First-principles data

IrSc2Lu4O12 (P1)
functional: MACE-MPA-0+D3(BJ) (machine-learned potential)
cell volume per atom: 12 Å3/atom

Cs2ScCoBr6 (P-3m1)
functional: MACE-MPA-0+D3(BJ) (machine-learned potential)
cell volume per atom: 32 Å3/atom

Pd4Pt3CuFe (Fmm2)
functional: EAM (force field)
cell volume per atom: 14 Å3/atom

K2NiF4-type dicalcium germanate
functional: DFT-PBEsol
remark: doubtful: it relaxed to a cell whose proportions differ from the given one's by over 8%
cell volume per atom: 12 Å3/atom
expt.: Ca2GeO4 (Pnma): volume 14.46 Å³/atom (295 K, diffraction)

InZnPS (Cm)
functional: DFT-r2SCAN
cell volume per atom: 23 Å3/atom

GaZn2AgS2Se2 (Cm)
functional: DFT-PBEsol
cell volume per atom: 22 Å3/atom

MgGa2O4 (R3m)
functional: DFT-PBEsol
cell volume per atom: 10 Å3/atom

Pt2Ta (Pnma)
functional: DFT-PBEsol
cell volume per atom: 16 Å3/atom
expt.: Pt2Ta (Cmcm): volume 15.90 Å³/atom (diffraction)

SnAg2STe2 (Cmc21)
functional: DFT-PBEsol
cell volume per atom: 29 Å3/atom

YbPd3Pt2 (Cmmm)
functional: DFT-r2SCAN
cell volume per atom: 18 Å3/atom

Ni4PtFeMn4 (P4mm)
functional: PET-OMat-S (machine-learned potential)
remark: doubtful: it relaxed to a cell whose proportions differ from the given one's by over 8%
cell volume per atom: 13 Å3/atom

BaTiS4 (C2/c)
functional: DFT-r2SCAN
cell volume per atom: 28 Å3/atom